We ran r2SCAN on Mg₂STe [R3m] and found that its formation energy is -1.3 eV atom⁻¹.
We ran SCAN on Mg₂Ti₄CN [P3̄m1] and found that its formation energy is -0.8 eV atom⁻¹.
We ran PBEsol on ScAlN₂ [P3m1] (-0.8% (0001) biaxial strain) and found that its min. optical phonon freq. at Γ (imag. as negative) is 105.8 1/cm, its orientation-averaged phonon thermal conductivity at 300 K is 61.63 W/(m·K), its lattice contribution to the thermal conductivity normal to the c axis at 300 K is 74.39 W/(m·K), its c-axis lattice thermal conductivity at 300 K is 36.12 W/(m·K) and its κ_l,avg (300 K, no isotope scattering) is 61.67 W/(m·K).
We ran PBE0 on Ba₂MnTeO₆ [Fm3̄m] (+1.5% biaxial strain in (001), no Poisson relaxation) (remark: not the ground state) and found that its magnetic moment per atom is 0.5 μB/atom.
We ran MACE-MPA-0 (machine-learned potential) on BaNi₂Al₂ [C2/m] and found that its min. optical phonon freq. at Γ (imag. as negative) is 55.52 1/cm.
We ran HSE06 on K2NiF4-type Ba₂SnO₄ and found that its average volume per atom is 16 A^3/atom. In the lab, Ba2SnO4 (I4/mmm) shows a volume of 16.17 Å³/atom (diffraction).
We ran r2SCAN on Ni₉GaGe₂ [P3̄m1] and found that its formation energy is -0.3 eV atom⁻¹.
When Mg₂Cd₃Te₅ [I4̄m2] is calculated with r2SCAN+D3(BJ), the static dielectric constant κ is 9.